First-principles data

Task: estimate the r2SCAN result for Mg₃InSn₂ in No. 65 (remark: metallic, and in good metals electrons carry most of the heat).
Answer: ratio of bulk to shear moduli (K/G) 3.77, longitudinal elastic wave velocity (v_l) 3.64 km s⁻¹, S-wave velocity V_S 1.61 km s⁻¹, average elastic wave velocity v_m 1.82 km s⁻¹, T_D 190 K and minimum lattice thermal conductivity 0.47 W m-1 K-1

Task: estimate the r2SCAN result for VRh₆Ir in No. 123 (remark: metallic, and in good metals electrons carry most of the heat).
Answer: ratio of bulk to shear moduli (K/G) 1.79, longitudinal elastic wave velocity (v_l) 6.24 km s⁻¹, S-wave velocity V_S 3.53 km s⁻¹, average elastic wave velocity v_m 3.93 km s⁻¹, T_D 489 K and minimum lattice thermal conductivity 1.3 W m-1 K-1

Q: What does r2SCAN give for TaCoSi in No. 62 (remark: metallic, and in good metals electrons carry most of the heat)?
A: The ratio of bulk to shear moduli (K/G) is 1.68, the longitudinal elastic wave velocity (v_l) is 6.31 km s⁻¹, the S-wave velocity V_S is 3.63 km s⁻¹, the average elastic wave velocity v_m is 4.04 km s⁻¹, the T_D is 511 K and the minimum lattice thermal conductivity is 1.4 W m-1 K-1.

Task: estimate the r2SCAN+rVV10 result for InGaSe3 in Cc.
Answer: ratio of bulk to shear moduli (K/G) 1.85, longitudinal elastic wave velocity (v_l) 3.34 km s⁻¹, S-wave velocity V_S 1.87 km s⁻¹, average elastic wave velocity v_m 2.08 km s⁻¹, T_D 207 K and minimum lattice thermal conductivity 0.44 W m-1 K-1

Q: What does r2SCAN give for CsGaSiO4 in P63?
A: The ratio of bulk to shear moduli (K/G) is 1.88, the longitudinal elastic wave velocity (v_l) is 5.37 km s⁻¹, the S-wave velocity V_S is 3.00 km s⁻¹, the average elastic wave velocity v_m is 3.33 km s⁻¹, the T_D is 390 K and the minimum lattice thermal conductivity is 0.97 W m-1 K-1.

Task: estimate the r2SCAN result for Sr3Fe2Cu2As4 in P2/c (remark: metallic, and in good metals electrons carry most of the heat).
Answer: ratio of bulk to shear moduli (K/G) 1.59, longitudinal elastic wave velocity (v_l) 4.65 km s⁻¹, S-wave velocity V_S 2.72 km s⁻¹, average elastic wave velocity v_m 3.02 km s⁻¹, T_D 321 K and minimum lattice thermal conductivity 0.72 W m-1 K-1

Task: estimate the r2SCAN result for ScTiRh6 in P4/mmm (remark: metallic, and in good metals electrons carry most of the heat).
Answer: ratio of bulk to shear moduli (K/G) 2.02, longitudinal elastic wave velocity (v_l) 6.03 km s⁻¹, S-wave velocity V_S 3.29 km s⁻¹, average elastic wave velocity v_m 3.67 km s⁻¹, T_D 449 K and minimum lattice thermal conductivity 1.2 W m-1 K-1

Q: What does r2SCAN give for Cu₇Ag in No. 2 (remark: metallic, and in good metals electrons carry most of the heat)?
A: The ratio of bulk to shear moduli (K/G) is 3.10, the longitudinal elastic wave velocity (v_l) is 4.81 km s⁻¹, the S-wave velocity V_S is 2.28 km s⁻¹, the average elastic wave velocity v_m is 2.57 km s⁻¹, the T_D is 332 K and the minimum lattice thermal conductivity is 0.98 W m-1 K-1.

Q: What does r2SCAN give for Hf₂Zn₃Ga in No. 69 (remark: metallic, and in good metals electrons carry most of the heat)?
A: The ratio of bulk to shear moduli (K/G) is 1.46, the longitudinal elastic wave velocity (v_l) is 4.80 km s⁻¹, the S-wave velocity V_S is 2.87 km s⁻¹, the average elastic wave velocity v_m is 3.18 km s⁻¹, the T_D is 372 K and the minimum lattice thermal conductivity is 0.90 W m-1 K-1.

Q: What does r2SCAN give for W₇Mo in No. 166 (remark: metallic, and in good metals electrons carry most of the heat)?
A: The ratio of bulk to shear moduli (K/G) is 2.03, the longitudinal elastic wave velocity (v_l) is 5.37 km s⁻¹, the S-wave velocity V_S is 2.93 km s⁻¹, the average elastic wave velocity v_m is 3.27 km s⁻¹, the T_D is 387 K and the minimum lattice thermal conductivity is 0.99 W m-1 K-1.

Task: estimate the r2SCAN result for Sr₂Pt₆BP in No. 166 (remark: metallic, and in good metals electrons carry most of the heat).
Answer: ratio of bulk to shear moduli (K/G) 4.63, longitudinal elastic wave velocity (v_l) 3.77 km s⁻¹, S-wave velocity V_S 1.54 km s⁻¹, average elastic wave velocity v_m 1.75 km s⁻¹, T_D 199 K and minimum lattice thermal conductivity 0.56 W m-1 K-1

Task: estimate the r2SCAN+rVV10 result for orthorhombic BaBr₂ in No. 62.
Answer: ratio of bulk to shear moduli (K/G) 2.50, longitudinal elastic wave velocity (v_l) 3.11 km s⁻¹, S-wave velocity V_S 1.59 km s⁻¹, average elastic wave velocity v_m 1.78 km s⁻¹, T_D 164 K and minimum lattice thermal conductivity 0.34 W m-1 K-1

Task: estimate the r2SCAN result for YMgRh₂Si₂ in No. 164 (remark: metallic, and in good metals electrons carry most of the heat).
Answer: ratio of bulk to shear moduli (K/G) 1.85, longitudinal elastic wave velocity (v_l) 5.85 km s⁻¹, S-wave velocity V_S 3.28 km s⁻¹, average elastic wave velocity v_m 3.65 km s⁻¹, T_D 425 K and minimum lattice thermal conductivity 1.1 W m-1 K-1

Task: estimate the r2SCAN result for CuSO₄ in No. 62.
Answer: ratio of bulk to shear moduli (K/G) 1.94, longitudinal elastic wave velocity (v_l) 5.53 km s⁻¹, S-wave velocity V_S 3.05 km s⁻¹, average elastic wave velocity v_m 3.40 km s⁻¹, T_D 451 K and minimum lattice thermal conductivity 1.3 W m-1 K-1

Q: What does r2SCAN give for Zr₂Pd₃ in No. 63 (remark: metallic, and in good metals electrons carry most of the heat)?
A: The ratio of bulk to shear moduli (K/G) is 3.53, the longitudinal elastic wave velocity (v_l) is 4.72 km s⁻¹, the S-wave velocity V_S is 2.14 km s⁻¹, the average elastic wave velocity v_m is 2.41 km s⁻¹, the T_D is 275 K and the minimum lattice thermal conductivity is 0.73 W m-1 K-1.

Q: What does r2SCAN give for Ca₂ZrS₄ in No. 55?
A: The ratio of bulk to shear moduli (K/G) is 1.94, the longitudinal elastic wave velocity (v_l) is 5.83 km s⁻¹, the S-wave velocity V_S is 3.22 km s⁻¹, the average elastic wave velocity v_m is 3.59 km s⁻¹, the T_D is 376 K and the minimum lattice thermal conductivity is 0.85 W m-1 K-1.

Task: estimate the r2SCAN result for Au₂Ga₂Al in No. 194 (remark: metallic, and in good metals electrons carry most of the heat).
Answer: ratio of bulk to shear moduli (K/G) 3.79, longitudinal elastic wave velocity (v_l) 3.76 km s⁻¹, S-wave velocity V_S 1.66 km s⁻¹, average elastic wave velocity v_m 1.88 km s⁻¹, T_D 211 K and minimum lattice thermal conductivity 0.56 W m-1 K-1

Q: What does r2SCAN give for NaNpN₂ in No. 12?
A: The ratio of bulk to shear moduli (K/G) is 1.70, the longitudinal elastic wave velocity (v_l) is 4.28 km s⁻¹, the S-wave velocity V_S is 2.46 km s⁻¹, the average elastic wave velocity v_m is 2.73 km s⁻¹, the T_D is 329 K and the minimum lattice thermal conductivity is 0.84 W m-1 K-1.

Task: estimate the r2SCAN result for Hf₃Co₂NiGa₃ in No. 189 (remark: metallic, and in good metals electrons carry most of the heat).
Answer: ratio of bulk to shear moduli (K/G) 1.93, longitudinal elastic wave velocity (v_l) 4.90 km s⁻¹, S-wave velocity V_S 2.71 km s⁻¹, average elastic wave velocity v_m 3.02 km s⁻¹, T_D 364 K and minimum lattice thermal conductivity 0.94 W m-1 K-1

Q: What does r2SCAN give for CaAu₂P₄ in No. 70?
A: The ratio of bulk to shear moduli (K/G) is 3.75, the longitudinal elastic wave velocity (v_l) is 3.47 km s⁻¹, the S-wave velocity V_S is 1.54 km s⁻¹, the average elastic wave velocity v_m is 1.73 km s⁻¹, the T_D is 185 K and the minimum lattice thermal conductivity is 0.47 W m-1 K-1.

In the lab, Sr3GaSb3 (P21/c) shows a longitudinal speed of sound of 3.75 km/s (polycrystal, 98% dense, 300 K, ultrasonic) and a transverse speed of sound of 2.13 km/s (polycrystal, 98% dense, 300 K, ultrasonic).
Task: estimate the r2SCAN+rVV10 result for Sr₃GaSb₃ in No. 14.
Answer: ratio of bulk to shear moduli (K/G) 1.64, longitudinal elastic wave velocity (v_l) 3.80 km s⁻¹, S-wave velocity V_S 2.20 km s⁻¹, average elastic wave velocity v_m 2.45 km s⁻¹, T_D 226 K and minimum lattice thermal conductivity 0.44 W m-1 K-1

Task: estimate the r2SCAN result for K₂BeO₂ in No. 14.
Answer: ratio of bulk to shear moduli (K/G) 2.93, longitudinal elastic wave velocity (v_l) 4.82 km s⁻¹, S-wave velocity V_S 2.33 km s⁻¹, average elastic wave velocity v_m 2.62 km s⁻¹, T_D 310 K and minimum lattice thermal conductivity 0.83 W m-1 K-1

Task: estimate the r2SCAN+rVV10 result for C₁₆H₂₂Ce₂O₁₄P₄ in No. 2.
Answer: ratio of bulk to shear moduli (K/G) 2.30, longitudinal elastic wave velocity (v_l) 4.60 km s⁻¹, S-wave velocity V_S 2.41 km s⁻¹, average elastic wave velocity v_m 2.70 km s⁻¹, T_D 374 K and minimum lattice thermal conductivity 1.1 W m-1 K-1

Q: What does r2SCAN give for Sr₂AgAuP₂ in No. 187 (remark: metallic, and in good metals electrons carry most of the heat)?
A: The ratio of bulk to shear moduli (K/G) is 1.63, the longitudinal elastic wave velocity (v_l) is 4.32 km s⁻¹, the S-wave velocity V_S is 2.51 km s⁻¹, the average elastic wave velocity v_m is 2.78 km s⁻¹, the T_D is 291 K and the minimum lattice thermal conductivity is 0.64 W m-1 K-1.

Task: estimate the r2SCAN+U result for Ba₃MnTa₂O₉ in No. 164.
Answer: ratio of bulk to shear moduli (K/G) 1.84, longitudinal elastic wave velocity (v_l) 5.76 km s⁻¹, S-wave velocity V_S 3.23 km s⁻¹, average elastic wave velocity v_m 3.59 km s⁻¹, T_D 443 K and minimum lattice thermal conductivity 1.2 W m-1 K-1

Q: What does r2SCAN give for La₃Ag₂Al₄ in No. 12 (remark: metallic, and in good metals electrons carry most of the heat)?
A: The ratio of bulk to shear moduli (K/G) is 1.64, the longitudinal elastic wave velocity (v_l) is 4.50 km s⁻¹, the S-wave velocity V_S is 2.61 km s⁻¹, the average elastic wave velocity v_m is 2.89 km s⁻¹, the T_D is 297 K and the minimum lattice thermal conductivity is 0.64 W m-1 K-1.

Task: estimate the r2SCAN result for RhPd₂Pt₂ in No. 12 (remark: metallic, and in good metals electrons carry most of the heat).
Answer: ratio of bulk to shear moduli (K/G) 2.77, longitudinal elastic wave velocity (v_l) 4.56 km s⁻¹, S-wave velocity V_S 2.25 km s⁻¹, average elastic wave velocity v_m 2.53 km s⁻¹, T_D 306 K and minimum lattice thermal conductivity 0.83 W m-1 K-1

Task: estimate the r2SCAN result for Li₅NbO₅ in No. 15.
Answer: ratio of bulk to shear moduli (K/G) 1.74, longitudinal elastic wave velocity (v_l) 6.89 km s⁻¹, S-wave velocity V_S 3.93 km s⁻¹, average elastic wave velocity v_m 4.37 km s⁻¹, T_D 598 K and minimum lattice thermal conductivity 1.7 W m-1 K-1

Task: estimate the r2SCAN result for Ba2Pd6SnAs in R-3m (remark: metallic, and in good metals electrons carry most of the heat).
Answer: ratio of bulk to shear moduli (K/G) 4.06, longitudinal elastic wave velocity (v_l) 3.76 km s⁻¹, S-wave velocity V_S 1.62 km s⁻¹, average elastic wave velocity v_m 1.83 km s⁻¹, T_D 191 K and minimum lattice thermal conductivity 0.48 W m-1 K-1

Task: estimate the r2SCAN result for Pt₃Zn₇ in No. 12 (remark: metallic, and in good metals electrons carry most of the heat).
Answer: ratio of bulk to shear moduli (K/G) 3.50, longitudinal elastic wave velocity (v_l) 4.12 km s⁻¹, S-wave velocity V_S 1.87 km s⁻¹, average elastic wave velocity v_m 2.11 km s⁻¹, T_D 260 K and minimum lattice thermal conductivity 0.75 W m-1 K-1

Task: estimate the r2SCAN result for CaPd₃In₂ in No. 194 (remark: metallic, and in good metals electrons carry most of the heat).
Answer: ratio of bulk to shear moduli (K/G) 2.51, longitudinal elastic wave velocity (v_l) 4.08 km s⁻¹, S-wave velocity V_S 2.08 km s⁻¹, average elastic wave velocity v_m 2.33 km s⁻¹, T_D 258 K and minimum lattice thermal conductivity 0.64 W m-1 K-1

Q: What does r2SCAN give for CsAgAlF₆ in No. 62?
A: The ratio of bulk to shear moduli (K/G) is 3.50, the longitudinal elastic wave velocity (v_l) is 3.71 km s⁻¹, the S-wave velocity V_S is 1.69 km s⁻¹, the average elastic wave velocity v_m is 1.90 km s⁻¹, the T_D is 228 K and the minimum lattice thermal conductivity is 0.64 W m-1 K-1.